DFT results

SevenNet-l3i5 (machine-learned potential) predicts that MgZn$_2$Sc$_2$O$_6$ in R3m, #160 has a mean atomic volume of 12.6 Å^3/atom.
PBEsol predicts that Cs2O8IBr in I-4m2 (+1.5% biaxial strain in the (001) plane) has a mean atomic volume of 21.5 Å^3/atom.
In experiments on unstrained Mg (P63/mmc), the volume is 23.79 Å³/atom (diffraction). PBEsol predicts that hcp Mg (uniaxial strain ε = -2.4% along [11$\bar{2}$0]) has a mean atomic volume of 22.3 Å^3/atom.
PBEsol gives Mg$_2$PdH$_4$ in I4/mmm, #139 a mean atomic volume of 8.9 Å^3/atom.
PBEsol predicts that CaSc$_2$B$_2$O$_7$ in R32, #155 (pressurized to 2 GPa) has a mean atomic volume of 14.9 Å^3/atom.
r2SCAN+D4 predicts that ordered In$_{0.6}$Al$_{0.4}$P in I$\bar{4}$m2, #119 (ε$_{biax}$ = +2% in the (001) plane) has a mean atomic volume of 23.7 Å^3/atom.
MACE-MPA-0 (machine-learned potential) gives D019 Mn$_3$Ge (uniaxial strain ε = -1.5% along [0001]) a mean atomic volume of 11.8 Å^3/atom.
GFN1-xTB (tight binding) predicts that In$_2$AlP$_2$As in P3m1, #156 (ε$_{biax}$ = +1% in the (0001) plane) has a mean atomic volume of 24.7 Å^3/atom.
PET-OMat-S (machine-learned potential) gives HfNb$_2$Mn$_3$ in P4/mmm, #123 a mean atomic volume of 14.9 Å^3/atom.
PBEsol gives KNaBa2Br6 in R3 (+0.75% biaxial strain in the (0001) plane) a mean atomic volume of 38.5 Å^3/atom.
Experiment gives Ti2Sn (P63/mmc) a volume of 17.81 Å³/atom (diffraction). PET-OMat-S (machine-learned potential) gives Ti$_2$Sn in P$\bar{6}$2m, #189 a mean atomic volume of 18.9 Å^3/atom.
HSE06 gives PtPdNi$_2$Si$_2$ in P4mm, #99 (uniaxial strain ε = +0.8% along [001]) a mean atomic volume of 12.5 Å^3/atom.
PET-MAD-S 1.6 (machine-learned potential) predicts that Cs$_2$SnPbSb$_2$ in Pm, #6 has a mean atomic volume of 42.5 Å^3/atom.
LAK gives V$_6$TaMo in P4/mmm, #123 a mean atomic volume of 14.9 Å^3/atom.
PET-OMat-S (machine-learned potential) gives NbNiCo$_4$ in F$\bar{4}$3m, #216 a mean atomic volume of 12.0 Å^3/atom.
PET-OMAD-S (machine-learned potential) gives Li$_2$ZnCdIn$_2$Se$_6$ in P1, #1 a mean atomic volume of 25.5 Å^3/atom.